Simulation summary

We ran r²SCAN on hexagonal delafossite YCuO$_2$ (+0.8% equibiaxial strain in (10$\bar{1}$0)) (remark: without LO-TO splitting) and found that its highest optical phonon frequency at Γ is 721 1/cm.

When Ru$_2$Ni$_2$GeSi (space group P4mm, tetragonal) is calculated with rev-vdW-DF2, the volume per atom is 13 Å³/atom.

We ran MS-PBEl on W2CoIr3 (space group R-3m) (remark: not the ground state) and found that its magnetization M is 0.3 μ_B/atom.

We ran GGA-PBEsol on Na2LiRhH6 (space group P-3m1) (+1.6% biaxial strain in the (0001) plane, other dimensions held) and found that its strain energy E$_s$ is 1.014 meV/atom and its average in-plane stress (tensile positive) is 0.912 GPa.

When Ti$_3$CoIr$_2$Al$_6$ (space group Cmmm, orthorhombic) is calculated with PET-OMat-S (machine-learned potential), the bulk modulus K is 138 GPa.

We ran MACE-MPA-0+D3(BJ) (machine-learned potential) on ZrTiTe4Br4 (space group C2) and found that its volume per atom is 29 Å³/atom.

When Sc$_4$In$_2$AlN$_7$ (space group R3m, rhombohedral) is calculated with LDA, the computed band gap is 0.9 eV.

When CuBi$_2$ReO$_6$ (space group C2/m, monoclinic) is calculated with PET-OMat-S (machine-learned potential), the volume per atom is 14 Å³/atom.

When Sc$_2$TaNbO$_8$ (space group C2, monoclinic) is calculated with vdW-DF-cx (remark: doubtful: it includes the strain energy of another functional's geometry), the enthalpy of formation is -3.3 eV per atom.

We ran rev-vdW-DF2 on SnSiGe$_2$ (space group R3m, rhombohedral) and found that its DOS near E$_F$ (about ±0.2 eV) is 0.063 states/eV per atom.

When Mg$_3$HgO$_4$ (space group C2/m, monoclinic) is calculated with RPA@r²SCAN, the enthalpy of formation is -2.3 eV per atom.

When Sr$_2$NiAl (space group R3m, rhombohedral) is calculated with GGA-PBEsol (remark: without LO-TO splitting), the highest optical phonon frequency at Γ is 293 1/cm.

When Au$_2$CuAl (space group P4/mmm, tetragonal) is calculated with HSE (remark: doubtful: it includes the strain energy of another functional's geometry), the enthalpy of formation is -0.3 eV per atom.

When BaPbHf$_2$O$_6$ (space group Cm, monoclinic) is calculated with r²SCAN (remark: doubtful), the orientationally averaged effective hole mass (harmonic average) is 3.906 m_0.

When LiScAlBiO$_6$ (space group R3, rhombohedral) (ε = +3% along [1$\bar{1}$00], all other strain components zero) is calculated with GGA-PBEsol, the softest optical mode frequency at q = 0 (negative if unstable) is 161.6 1/cm.

We ran GGA-PBEsol on Pt$_8$NiPd (space group P4/m, tetragonal) (-1.6% equibiaxial strain in (001)) and found that its softest optical mode frequency at q = 0 (negative if unstable) is 95.43 1/cm.

We ran LDA on Ir$_2$AlSi (space group Fm$\bar{3}$m, cubic) and found that its volume per atom is 13 Å³/atom.

When Hf$_2$Al (space group P6$_3$/mmc, hexagonal) is calculated with TPSS, the volume per atom is 20 Å³/atom.

When zinc-blende BN (+1.2% strain applied along the [001] axis) is calculated with v2-sregTM, the computed band gap is 4.4 eV. Experiment gives unstrained BN (β, F-43m) a band gap of 6.27 eV (indirect).

When BaCaBeSb$_2$ (space group Cmc2$_1$, orthorhombic) (-0.8% equibiaxial strain in (100)) is calculated with r²SCAN, the computed minimum vertical band gap is 0.561 eV.

We ran revM11 on MgZnO2 (space group P4/nmm) and found that its computed minimum vertical band gap is 10.82 eV. Experiment gives MgZnO2 (alloy, P63mc) a band gap of 4.5 eV (film).

We ran GGA-PBEsol on SrSi2-type BaSi$_2$ (+2% equibiaxial strain in (111)) and found that its softest optical mode frequency at q = 0 (negative if unstable) is 51.85 1/cm.

We ran GAM on MgSc2Se4 (space group I-42m) and found that its orientationally averaged effective hole mass (harmonic average) is 2.012 m_0, its G$_H$ is 9.93 GPa, its VRH Young's modulus is 26.12 GPa, its elastic modulus C$_{11}$ is 31.87 GPa and its elastic modulus C$_{12}$ is 21.57 GPa.

When H$_4$NF (space group P$\bar{4}$3m, cubic) is calculated with HSE, the computed band gap is 8.6 eV.